Benchmark for double perovskite Sr2InTaO6

Volume
- measured: 13.35 Å³/atom (diffraction)
- calculated, MACE-MPA-0 (machine-learned potential): 13.87 Å³/atom
- calculated, r2SCAN: 13.42 Å³/atom
- calculated, PBEsol: 13.35 Å³/atom
- calculated, r²SCAN+rVV10: 13.3 Å³/atom
- calculated, HSE06: 13.38 Å³/atom
- calculated, PBE: 13.78 Å³/atom

Band gap
- measured: 3.84 eV (powder, diffuse reflectance)
- calculated, DD-r²SCANH with spin-orbit coupling: 6.92 eV
- calculated, HSE06: 5.88 eV
- calculated, HSE06@PBE: 6.00 eV
- calculated, r2SCAN: 4.79 eV
- calculated, LAK: 5.04 eV
- calculated, GW (G0W0@r²SCAN): 6.46 eV
- calculated, r²SCAN+rVV10: 4.85 eV
- calculated, PBE: 3.94 eV
- calculated, PBEsol: 4.09 eV
- calculated, LDA: 3.96 eV